Hf2TaVN2 [P4mm]; r2SCAN; highest vibration at Γ, without the longitudinal shift 543 cm⁻¹; lowest optical vibration 121 cm⁻¹; root-mean-square frequency of the vibrations 314 cm⁻¹
NaBaCe2C4O12F [P6_3/mmc]; r²SCAN+U; highest vibration at Γ, without the longitudinal shift 1491 cm⁻¹; share of the strongest infrared line in the strength of all 55 %; strength of the strongest infrared line 8570 km/mol per formula unit; strength per volume of all the infrared lines 60.20 km/mol per Å³; frequency of the strongest infrared line 1413 cm⁻¹
BiBaBS4 [P-1]; r2SCAN; highest vibration at Γ, without the longitudinal shift 909 cm⁻¹; strongest Raman line between 120 and 400 cm⁻¹ 330 cm⁻¹; scattering efficiency of the strongest Raman line between 120 and 400 cm⁻¹ 2000.2 10⁻⁹ per cm and steradian; share of the strongest Raman line between 120 and 400 cm⁻¹ in the spectrum's area 23 %; scattering efficiency of all the Raman lines between 120 and 400 cm⁻¹, longitudinal ones aside 4633.8 10⁻⁹ per cm and steradian
NiYC2 [Amm2]; r2SCAN; highest vibration at Γ, without the longitudinal shift 1362 cm⁻¹; lowest optical vibration 196 cm⁻¹; frequency of Y in step with its own copies 147.9 cm⁻¹
Fe2SrAs2 [I4/mmm]; r2SCAN; highest vibration at Γ, without the longitudinal shift 256 cm⁻¹; lowest optical vibration 95 cm⁻¹; frequency of Sr in step with its own copies 85.6 cm⁻¹ [lab value: highest zone-centre phonon 264 cm⁻¹ (tetragonal ThCr2Si2 type, 300 K, polarized Raman scattering)]
Au3Ag2Ba [Cmcm]; r2SCAN; highest vibration at Γ, without the longitudinal shift 193 cm⁻¹; lowest optical vibration 41 cm⁻¹; frequency of Ba in step with its own copies 73.7 cm⁻¹
FeCuAg2O4 [P2/m]; r²SCAN+U; highest vibration at Γ, without the longitudinal shift 613 cm⁻¹; share of the strongest infrared line in the strength of all 38 %; strength of the strongest infrared line 1629 km/mol per formula unit; strength per volume of all the infrared lines 44.60 km/mol per Å³; frequency of the strongest infrared line 387 cm⁻¹
Pd2CaSi [Pnma]; r2SCAN; highest vibration at Γ, without the longitudinal shift 338 cm⁻¹; lowest optical vibration 43 cm⁻¹; frequency of Ca in step with its own copies 190.1 cm⁻¹
Bi7O5F11 [C2]; r2SCAN; highest vibration at Γ, without the longitudinal shift 595 cm⁻¹; strongest Raman line between 120 and 400 cm⁻¹ 155 cm⁻¹; scattering efficiency of the strongest Raman line between 120 and 400 cm⁻¹ 124.6 10⁻⁹ per cm and steradian; share of the strongest Raman line between 120 and 400 cm⁻¹ in the spectrum's area 16 %; scattering efficiency of all the Raman lines between 120 and 400 cm⁻¹, longitudinal ones aside 649.6 10⁻⁹ per cm and steradian [lab value: highest zone-centre phonon 595 cm⁻¹ (Raman spectroscopy)]
W3P [I-42m]; r2SCAN; highest vibration at Γ, without the longitudinal shift 433 cm⁻¹; lowest optical vibration 61 cm⁻¹; root-mean-square frequency of the vibrations 224.1 cm⁻¹
NbMnLaCaO6 [Pc]; r2SCAN; highest vibration at Γ, without the longitudinal shift 713 cm⁻¹; share of the strongest infrared line in the strength of all 10 %; strength of the strongest infrared line 1141 km/mol per formula unit; strength per volume of all the infrared lines 92.31 km/mol per Å³
Dy2PbO2 [I4/mmm]; r2SCAN; highest vibration at Γ, without the longitudinal shift 563 cm⁻¹; scattering efficiency of the strongest Raman line between 700 and 1400 cm⁻¹ 0.0 10⁻⁹ per cm and steradian; scattering efficiency of all the Raman lines between 700 and 1400 cm⁻¹, longitudinal ones aside 0.0 10⁻⁹ per cm and steradian
V2Zn3O8 [Cmce]; r2SCAN; highest vibration at Γ, without the longitudinal shift 899 cm⁻¹; strongest Raman line between 700 and 1400 cm⁻¹ 860 cm⁻¹; scattering efficiency of the strongest Raman line between 700 and 1400 cm⁻¹ 983.8 10⁻⁹ per cm and steradian; share of the strongest Raman line between 700 and 1400 cm⁻¹ in the spectrum's area 53 %; scattering efficiency of all the Raman lines between 700 and 1400 cm⁻¹, longitudinal ones aside 1074.0 10⁻⁹ per cm and steradian
Pd5SrAs3 [Cmcm]; r2SCAN; highest vibration at Γ, without the longitudinal shift 266 cm⁻¹; lowest optical vibration 20 cm⁻¹; frequency of Sr in step with its own copies 79.6 cm⁻¹
VCrMg30O32 [P4/mmm]; r²SCAN+U; highest vibration at Γ, without the longitudinal shift 636 cm⁻¹; share of the strongest infrared line in the strength of all 39 %; strength of the strongest infrared line 14685 km/mol per formula unit; strength per volume of all the infrared lines 63.58 km/mol per Å³; frequency of the strongest infrared line 400 cm⁻¹
IrHf2N2 [I4/mmm]; r2SCAN; highest vibration at Γ, without the longitudinal shift 708 cm⁻¹; lowest optical vibration 112 cm⁻¹; root-mean-square frequency of the vibrations 357 cm⁻¹